Q: What does LAK give for the neutral nitrogen interstitial in ZrTiInC (space group P-6m2, No. 187) (32-atom simulation cell, with respect to the elemental phases) (remark: doubtful: it includes the strain energy of another functional's geometry)?
A: The ΔEf is 0.18 eV.

Q: What does r2SCAN give for a zinc dopant on a gallium site in AlGa2As3 (space group Imm2, No. 44) (substitution level 1/10) (remark: doubtful: it includes the strain energy of another functional's geometry)?
A: The substitutional energy is 0.89 eV.

Q: What does PBE give for Sc8AlGaN10 (space group R-3m, No. 166) (remark: doubtful: the gap is so narrow that the bands may be inverted)?
A: The harmonic mean of the directional hole effective masses is 0.546 m_0.

Q: What does PBE give for Au substituting for Mg (site 3 of 3) in Mg5ZnO6 (space group C2/m) (10% Au)?
A: The M_tot per cell is 1 μ_B and the highest spin moment of any atom is 0.437 μ_B.

Task: estimate the PBE result for the neutral fluorine interstitial in Si3CGe2 (space group P3m1, No. 156) (24-atom simulation cell, with respect to the elemental phases) (remark: doubtful: it includes the strain energy of another functional's geometry).
Answer: ΔEf -2.40 eV

Q: What does PBE give for the neutral hydrogen interstitial in NaCl-type hafnium(IV) carbide (32-atom simulation cell, with respect to the elemental phases)?
A: The ΔEf is 0.85 eV.

Task: estimate the PBE result for Au3NbSeS3 (space group R3m, No. 160) (remark: doubtful).
Answer: εs 8.2

Task: estimate the PBEsol result for the (11-20) surface of Ge3C (space group R3m) (3.7 Å film).
Answer: conduction band minimum below the vacuum level 4.14 eV

Task: estimate the PBE0@PBE result for ordered CsCl0.5I0.5 (space group R-3m, No. 166).
Answer: computed direct band gap 5.963 eV

Task: estimate the PBE result for Fe substituting for Al (site 7 of 7) in Al13Os4 (space group P-1) (1 in 26).
Answer: D(E) averaged from about 0.4 eV below to about 0.4 eV above EF 0.345 states/eV per atom, spin polarisation near the Fermi level -10.38 %, M_tot per cell 2.805 μ_B and highest spin moment of any atom 2.359 μ_B

Q: What does PBE give for a tungsten dopant on a niobium site (next to 3 C and 3 N) in Nb3CN2 (space group P-6m2, No. 187) (substitution level 1/12)?
A: The D(E) averaged from about 0.4 eV below to about 0.4 eV above EF is 0.340 states/eV per atom.

Task: estimate the PET-OMat-S (machine-learned potential) result for La2Pd4Zn3Ge3 (space group P6/mmm, No. 191).
Answer: volume 18.9 Å³/atom

Task: estimate the MS2 result for the (010) surface of CsRbSiBrI5 (space group Imm2) (7.9 Å film).
Answer: computed direct band gap 1.147 eV

Q: What does WC give for ScAl3N4 (space group P-43m)?
A: The volume is 11.5 Å³/atom.

Task: estimate the PBEsol0 result for the ordered Si0.5Ge0.5(11-20) surface (space group P-6m2, No. 187) (H-terminated 5.9 Å slab).
Answer: conduction band minimum below the vacuum level 2.55 eV

Q: What does PBE give for a neutral aluminum-on-tin antisite in AlSnN2H (space group P-6m2, No. 187) (30 atoms per supercell)?
A: The computed largest eigenvalue gap in the neighborhood of the Fermi level is 0.326 eV and the computed energy separation between the highest filled and lowest empty states is 0.000 eV.

Task: estimate the HSE06@PBE result for the SnGe4STe4(010) surface (space group Cm, No. 8) (slab thickness = 6.3 Å).
Answer: IP 5.13 eV

Task: estimate the PBE result for Bi2Sb2Se3Te3 (space group Cm, No. 8).
Answer: volume 33.2 Å³/atom

Task: estimate the WC result for the lithium metagermanate(100) surface (space group Cmc21, No. 36) (slab thickness = 9.6 Å).
Answer: computed electronic band gap 3.73 eV
Measurements on bulk Li2GeO3 (Cmc21) find an optical gap of 6.0 eV.

Task: estimate the PBEsol result for cesium hexafluoroniobate(V) (space group R-3, No. 148).
Answer: computed direct band gap 5.660 eV

Task: estimate the r2SCAN result for ScGa3O6 (space group R-3, No. 148) (remark: doubtful: it includes the strain energy of another functional's geometry).
Answer: mixing energy relative to Ga2O3 and Sc2O3 in the R-3 structure 23.68 meV atom⁻¹

Q: What does WC give for the fcc platinum(001) surface (slab thickness = 9.9 Å)?
A: The D(E) averaged from about 0.2 eV below to about 0.2 eV above EF is 1.873 states/eV per atom.

Task: estimate the PBEsol result for the CdZnSeTe(11-20) surface (space group R3m, No. 160) (slab thickness = 4.3 Å).
Answer: nearest-neighbor distance averaged over all atoms 2.473 angstrom, slab thickness d between the centres of the outermost atoms 2.638 angstrom and shortest interatomic distance 2.389 angstrom

Task: estimate the PET-OMat-S (machine-learned potential) result for SrHfRu2Ge2 (space group Pmn21, No. 31) (remark: without LO-TO splitting).
Answer: top zone-centre optical mode 244 cm⁻¹

Task: estimate the EAM (force field) result for Cu3NiAl4 (space group Im-3m).
Answer: volume 13.8 Å³/atom

Q: What does LDA give for the ordered In0.5Ga0.5Sb(11-20) surface (space group P3m1, No. 156) (slab thickness = 6.7 Å)?
A: The conduction band minimum below the vacuum level is 4.58 eV.

Task: estimate the PBE result for a (10-10) slab of Sc2Pb (roughly 9 Å in thickness, outermost Sc sites occupied by Y).
Answer: nearest-neighbor distance averaged over all atoms 3.028 angstrom, distance between the outermost atomic planes 7.836 angstrom and distance from a substituted site to the nearest host atom in the film 3.130 angstrom

Task: estimate the RPBE result for AuPb2 (space group I4/mcm, No. 140).
Answer: D(E) averaged from about 0.4 eV below to about 0.4 eV above EF 0.402 states/eV per atom

Task: estimate the PBE result for the TiSiC2(11-20) surface (space group P63mc, No. 186) (slab thickness = 8.0 Å).
Answer: surface formation energy 1.77 J/m2

Q: What does r2SCAN give for MoWPt4NiSi5 (space group Pm, No. 6)?
A: The computed electronic band gap is 0.00 eV.

Q: What does PBEsol give for the cesium strontium chloride(110) surface (space group Cmcm, No. 63) (slab thickness = 8.3 Å)?
A: The computed electronic band gap is 4.80 eV.

Q: What does rev-vdW-DF2 give for a sheet of α-GeSe (space group Pnma) (3 layers)?
A: The cleaving energy is 0.50 J/m2.